Calculated properties

When a neutral Ge-on-Si antisite defect (Ge_Si) in ordered Ge0.5Si0.5O2 (P2_1/c) (36-atom supercell, referenced to the pure elements) is calculated with PBE+D3 (remark: doubtful: it includes the strain energy of another functional's geometry), the defect formation energy is 3.5 eV.
We ran PET-OMAD-S (machine-learned potential) on the (11-20) surface plane of Ge3C (P3m1) (5.3 Å thick film) and found that its surface energy is 0.7 J/m².
When CoIr3Ga12 (Amm2) is calculated with revPBE, the density of states within about 0.4 eV of the Fermi level is 0.351 states/eV per atom and the energy of mixing from IrGa3 and CoGa3 in the P42/mnm structure is -3.898 meV/atom.
We ran DFT-PBE on CdSnHg2TeS3 (I4/mmm) and found that its volume is 24 Å³ per atom.
When a neutral Al-on-Cu antisite in fluorite-type Al2Cu (Fm-3m) (24-atom cell) is calculated with DFT-PBEsol, the density of states within about 0.4 eV of the Fermi level is 0.277 states/eV per atom.
When the (0001) surface of Ni2In3 (P-3m1) (21.5 Å film) is calculated with DFT-PBE, the density of states within about 0.2 eV of the Fermi level is 0.371 states/eV per atom.
When a (001) film of NiCu6 (about 8 Å thick ({311} on the underlying cubic axes), with Au for the outermost Cu) is calculated with DFT (LDA), the density of states within about 0.2 eV of the Fermi level is 0.387 states/eV per atom.
We ran DFT-PBEsol on ZnAl2 (P-3m1) and found that its lattice constant a is 2.833 Å and its lattice constant c is 13.44 Å.
We ran DFT-PBEsol on a neutral vacant B site (Va_B) (site 3 of 4) in ordered W0.5Mo0.5B2 (P-3m1) (48-atom simulation cell) and found that its mean outward shift of the defect site's first shell of neighbours is 0.006 Å and its largest shift of a host atom is 0.055 Å.
We ran DFT (LDA) on WTaS4 (P-3m1) and found that its density of states within about 0.4 eV of the Fermi level is 0.323 states/eV per atom.
Experimentally, NiSi (Pnma) has a work function of 4.82 eV. We ran DFT-PBE on the (110) surface plane of MnP-type NiSi (8.4 Å thick film) and found that its work function is 4.6 eV.
We ran r2SCAN+D3(BJ) on the (11-20) surface plane of GaAlSbAs (R3m) (6.3 Å thick film) (remark: doubtful: it includes the strain energy of another functional's geometry) and found that its surface energy is 0.8 J/m².
When the (11-20) surface plane of InGaPAs (P3m1) (6.2 Å thick film) is calculated with HSE06@PBE, the theoretical smallest direct gap is 1.975 eV.
When the (0001) surface plane of hcp Sc (20.3 Å thick film) is calculated with PET-OMat-S (machine-learned potential), the surface energy is 1.1 J/m².
When a neutral vacant Sc site (Va_Sc) in ordered Sc0.5In0.5N (C2/m) (32-atom supercell, referenced to the pure elements) is calculated with DFT-PBEsol, the defect formation energy is 9.0 eV.
When the (010) surface plane of M'-LuTaO4 (5.4 Å thick film) is calculated with DFT-r2SCAN, the ionization potential is 8.1 eV.
In experiments on bulk ZrNCl (R-3m), the smallest direct gap is 3.4 eV (at an unstated temperature, by optical absorption). We ran DFT-HSE06 on a 2D sheet of ZrNCl (R-3m) (layer count 1) and found that its theoretical smallest direct gap is 3.215 eV.
We ran TPSS on La3YO6 (Pm) and found that its theoretical widest gap near the Fermi level is 4.004 eV and its theoretical gap between filled and empty levels is 4.004 eV.
We ran WC on a film with its surfaces parallel to the (110) planes of CoSi2 (thickness of about 11 Å, with substitution of the outermost Si by Cu) and found that its work function is 4.4 eV.
We ran DFT-r2SCAN on AlIn2GaSe4 (I222) and found that its theoretical band gap is 0.0 eV.
When HfSn2S4Se2 (Cm) is calculated with PET-OMat-S+D3(BJ) (machine-learned potential), the volume is 23 Å³ per atom.
We ran LAK on Pb4SSeTe2 (R3m) (remark: doubtful: it includes the strain energy of another functional's geometry) and found that its energy of formation is -0.5 eV per atom.
We ran DFT-r2SCAN on the (100) surface of LiSc (P4/nmm) (4.8 Å film) and found that its work function is 2.9 eV.
When the (10-11) surface of alpha-MoB2 (P6/mmm) (8.2 Å film) is calculated with DFT (LDA), the density of states within about 0.2 eV of the Fermi level is 0.472 states/eV per atom.
We ran AM05 on a neutral vacant Ba site (Va_Ba) in BaZrO3 (I4/mcm) (30-atom simulation cell) (remark: doubtful: the moment doesn't fit the electron count, so bands are partly filled on this k-mesh) and found that its net spin moment of the cell is 1.743 μB and its largest spin moment on one atom is 0.119 μB.
When the (001) surface of scheelite-type CaMoO4 (I41/a) (8.7 Å film) is calculated with DFT-PBEsol, the electron affinity is 4.2 eV.
When the (110) surface plane of Mn2ZnAl (P4/mmm) (3.9 Å thick film) is calculated with DFT-PBEsol (remark: doubtful: it includes the strain energy of another functional's geometry), the surface energy is 2.2 J/m².
Experimentally, NiS (P63/mmc) has a = 9.616 Å (hexagonal) and a density of 5.5 g/cm³ (NiAs type). We ran DFT-PBE on NiAs-type NiS and found that its lattice constant a is 3.450 Å, its lattice constant c is 5.190 Å, its density is 5.636 g/cm³, its mean distance to the nearest neighbour is 2.377 Å and its shortest distance between two atoms is 2.377 Å.
When a 2D sheet of HfTaTe4 (P2/m) (layer count 1) is calculated with rev-vdW-DF2, the mean distance to the nearest neighbour is 2.826 Å, the height between the outermost atoms is 3.639 Å, the lattice constant a is 3.792 Å and the lattice constant b is 6.581 Å.
Experimentally, bulk SiC (3C, F-43m) has a band gap of 2.2 eV (298 K). We ran DFT-PBEsol on the (110) surface plane of 3C-SiC (9.2 Å thick hydrogen-passivated film) and found that its theoretical band gap is 1.9 eV.
As measured, WS2 (R3m) has an ionisation energy of 5.74 eV (film, 1 layer). We ran rVV10 on a 2D sheet of WS2 (P6_3/mmc) (layer count 1) and found that its ionization potential is 5.8 eV.
We ran DFT-PBE on the (100) surface of InGa2As3 (Imm2) (8.1 Å film) (remark: doubtful: the cell isn't fully relaxed) and found that its theoretical smallest direct gap is 1.004 eV.